{"formula": "face-centered cubic Cd", "xc": "r2SCAN", "calculated band gap [eV]": 0.00, "measured": "Cd (P63/mmc): band gap 0 eV (a metal, no gap)"}
{"formula": "Cs₉K₃In₂As₆", "sg": "Pm", "xc": "PBE", "calculated band gap [eV]": 0.40}
{"formula": "Al2NP", "sg": "R-3m", "case": "S substituting for P, 1 in 7", "xc": "r2SCAN", "substitution energy E_sub [eV]": -0.89}
{"formula": "SnZnSe2", "sg": "R3m", "case": "sheet, 1 layer", "xc": "HSE03", "calculated band gap [eV]": 1.76}
{"formula": "C", "sg": "R3̄m", "case": "ultrathin sheet, 3L", "xc": "LDA", "work function φ [eV]": 4.67, "measured": "C (graphene, P63/mmc): work function 4.31 eV (monolayer, film, 300 K, scanning Kelvin probe microscopy with gold-calibrated tip)"}
{"formula": "FeF₂", "sg": "P4₂/mnm", "case": "(001) surface plane, 7.1 Å thick film", "xc": "PBEsol", "remark": "not the ground state", "calculated band gap [eV]": 0.00}
{"formula": "InGa3Te4", "sg": "I422", "xc": "LDA", "formation enthalpy [eV/atom]": -0.24}
{"formula": "Ga₂Al₃As₄Sb", "sg": "R3m", "xc": "PBE", "lowest optical phonon frequency at Γ (imaginary shown as negative) [1/cm]": 38.05}